DFT results

Task: estimate the r2SCAN+rVV10 result for V3MoO4(AsO4)4 (space group #3).
Answer: volume 11.6 Å³/atom

Q: What does r2SCAN give for K2P2S6 (space group #71)?
A: The volume is 26.6 Å³/atom.

In the lab, Ge(TeO3)2 (P21/c) shows a volume of 14.81 Å³/atom (293 K, diffraction).
Task: estimate the HSE06 result for Ge(TeO3)2 (space group #14).
Answer: volume 15.5 Å³/atom

Q: What does r2SCAN give for MgPdIn4 (space group #140)?
A: The volume is 22.2 Å³/atom.

Task: estimate the r2SCAN+rVV10 result for RaSe2S (space group #113).
Answer: volume 29.2 Å³/atom

Q: What does r2SCAN+rVV10 give for MnIr7 (space group #225)?
A: The volume is 14.0 Å³/atom.

Q: What does optB88-vdW give for SnTe2 (space group #164)?
A: The volume is 32.0 Å³/atom.

Q: What does r2SCAN give for Hf3TaN4 (space group #221)?
A: The volume is 11.3 Å³/atom.

Task: estimate the r2SCAN result for ZrTi3N4 (space group Pm-3m).
Answer: volume 10.2 Å³/atom

Q: What does r2SCAN give for ScPtGe (space group #62)?
A: The volume is 17.4 Å³/atom.

Q: What does r2SCAN give for PbLaCuS3 (space group Pnma)?
A: The volume is 22.3 Å³/atom.

Task: estimate the r2SCAN+rVV10 result for BiSb2Te3 (space group #164).
Answer: volume 33.4 Å³/atom

Task: estimate the rev-vdW-DF2 result for Ge3Te4 (space group #166).
Answer: volume 27.6 Å³/atom

Task: estimate the r2SCAN result for Sc6Te5S (space group C2/m).
Answer: volume 24.3 Å³/atom

Q: What does r2SCAN give for Zr32C31S (space group #221) (nonmagnetic calculation)?
A: The volume is 13.2 Å³/atom.

Q: What does r2SCAN give for YCuPb (space group #186)?
A: The volume is 22.4 Å³/atom.